When HfVF6 [Fm-3m] (on the lattice of HfNbF6) is calculated with DFT (LDA), the net magnetization is 0.38 Bohr magnetons per atom.
When Ba3SiSe5 [I4/mcm] is calculated with MACE-MPA-0+D3(BJ) (machine-learned potential), the min. optical phonon freq. at Γ (imag. as negative) is 35.32 cm⁻¹.
We ran DFT-PBEsol on HfCdZn [P4/nmm] and found that its atomic volume is 18.5 Å³/atom.
In experiments on Mg2GeO4 (Fd-3m) at ambient pressure, the highest zone-centre phonon is 777 cm⁻¹ (powder, Raman). We ran DFT-r2SCAN on Mg2GeO4 [Imma] (at 12 GPa) (remark: without LO-TO splitting) and found that its highest phonon wavenumber at q = 0 (without LO–TO splitting) is 856 cm⁻¹.
We ran SevenNet-l3i5 (machine-learned potential) on monoclinic Cs5HBr2F2 [C2/m] and found that its atomic volume is 39.5 Å³/atom.
We ran DFT-HSE06 on Mo3Pt [P2/m] and found that its formation energy from the elements is 0.01 eV atom⁻¹.
When orthorhombic NbTaCN [Pmn2_1] is calculated with DFT-PBEsol, the atomic volume is 10.7 Å³/atom.
When TlAsF6 [R-3] (+3% biaxial strain in the (11-20) plane) is calculated with DFT-PBEsol, the mean electronic dielectric constant ε_∞ is 2.367 and the directionally averaged long-wavelength refractive index is 1.538.
When hexagonal AgCa3 [P-6m2] is calculated with DFT-PBEsol, the formation energy from the elements is -0.06 eV atom⁻¹.
We ran DFT-HSE06 on trigonal GaB2P3 [P3m1] and found that its electron effective mass m* is 0.32 m_0.
When tetragonal IrV is calculated with DFT-PBEsol, the min. optical phonon freq. at Γ (imag. as negative) is 177.9 cm⁻¹.
When orthorhombic Au5W [Cmmm] is calculated with EAM (force field) (remark: doubtful: it relaxed to a cell whose proportions differ from the given one's by over 8%), the min. optical phonon freq. at Γ (imag. as negative) is 67.62 cm⁻¹.
When hexagonal Al3Ti4 [P6/mmm] is calculated with DFT-r2SCAN, the 300 K lattice-scattering resistivity in the basal plane is 32.04 μΩ-cm, the c-axis ρ_e-ph at room temperature is 15.22 μΩ-cm, the dimensionless electron–phonon coupling λ_el-ph is 0.249 and the electronic mean free path ℓ at room temperature is 8.075 nm.
When TiZn5Sb [P4/mmm] is calculated with PET-OMat-S (machine-learned potential), the min. optical phonon freq. at Γ (imag. as negative) is 71.54 cm⁻¹.
We ran PET-OMat-S (machine-learned potential) on chalcopyrite CuBS2 (-0.5% uniaxial deformation along [110]) and found that its atomic volume is 14.2 Å³/atom.
We ran MN15-L on tetragonal TiSc2N3 [I4/mmm] and found that its mean density of states in a window of roughly ±0.2 eV centred on E_F is 0.197 states/eV per atom.
We ran MACE-MPA-0 (machine-learned potential) on tetragonal Al3RuMn2 [P4/mmm] and found that its elastic stiffness coefficient c44 is 108.3 GPa, its Poisson's ratio ν_H in the Hill approximation is 0.253, its longitudinal sound speed in the polycrystalline material is 6.026 km s⁻¹, its shear sound speed (polycrystalline) is 3.465 km s⁻¹ and its Debye temperature from elastic wave velocities is 481.2 K.
When triclinic AlInMgSe3S [P1] is calculated with DFT-PBEsol, the shear sound speed (polycrystalline) is 2.009 km s⁻¹ and the Debye temperature from elastic wave velocities is 225.4 K.
When Hg3Zn5S5Se3 [P3m1] is calculated with DFT-HSE06, the calculated VBM–CBM gap is 0.76 eV.
When unstrained GeO2 (P42/mnm) is measured, the electronic permittivity is 4.1 (in the basal plane). When unstrained GeO2 (hexagonal, P3121) is measured, the size of the birefringence is 0.04. When unstrained GeO2 (quartz, P3121) is measured, the refractive index is 1.735. When alpha-quartz GeO2 [P3_121] (under biaxial strain of -3% in the (0001) plane) is calculated with SG4, the min. optical phonon freq. at Γ (imag. as negative) is 126.4 cm⁻¹, the mean electronic dielectric constant ε_∞ is 3.214, the directionally averaged long-wavelength refractive index is 1.793 and the birefringence (n_e − n_o) is 0.049.
When Ba2ZrTiO6 (alloy, Pm-3m) is measured, the band gap is 3.3 eV (diffuse reflectance). We ran OFR2 on Ba2ZrTiO6 [Fm-3m] and found that its calculated VBM–CBM gap is 2.49 eV.
We ran r2SCAN+rVV10 on rhombohedral VMgI4 [R-3m] and found that its maximum atom-resolved spin moment is 2.684 μB.
We ran optB88-vdW on monoclinic Sr4GeSeI2 [P2/m] (at the lattice parameters of Sr4GeTeI2) (remark: without LO-TO splitting) and found that its highest phonon wavenumber at q = 0 (without LO–TO splitting) is 161 cm⁻¹.
We ran DFT-PBEsol on rhombohedral ordered HgS0.5Te0.5 [R3m] and found that its mean density of states in a window of roughly ±0.2 eV centred on E_F is 0.086 states/eV per atom.
We ran r2SCAN+rVV10 on ZrSn3S7Se [P3m1] and found that its min. optical phonon freq. at Γ (imag. as negative) is 17.65 cm⁻¹.
In the lab, AlAg3 (P4332) shows a resistivity of 36.4 μΩ cm (298 K, printed as conductivity). We ran DFT-r2SCAN on orthorhombic AlAg3 [Cmmm] and found that its bulk resistivity at room temperature is 6.0 μΩ-cm.
We ran DFT-r2SCAN on tetragonal ordered Ga0.75Al0.25Sb [P-4m2] and found that its min. optical phonon freq. at Γ (imag. as negative) is 53.03 cm⁻¹, its average κ_L at room temperature is 36.83 W/m-K, its κ_ph(300 K) perpendicular to the c axis is 37.31 W/m-K and its isotopically pure lattice thermal conductivity κ_pure at room temperature, averaged over x, y and z is 37.59 W/m-K.
When Hf2TiS6 [P-3m1] is calculated with HSE06+D3(BJ), the atomic volume is 20.1 Å³/atom.
We ran SCAN+rVV10 on ZrAuCd4 [P6/mmm] and found that its formation energy from the elements is -0.15 eV atom⁻¹.
When tetragonal Au3V [P4/nmm] is calculated with DFT (LDA), the mean density of states in a window of roughly ±0.2 eV centred on E_F is 0.755 states/eV per atom.
When orthorhombic Ru4Sc2BCSi2 [Amm2] is calculated with PET-OMat-S (machine-learned potential), the formation energy from the elements is -0.53 eV atom⁻¹.
When tetragonal AlGa2In3P6 [P-4m2] is calculated with DFT-PBEsol, the formation energy from the elements is -0.32 eV atom⁻¹.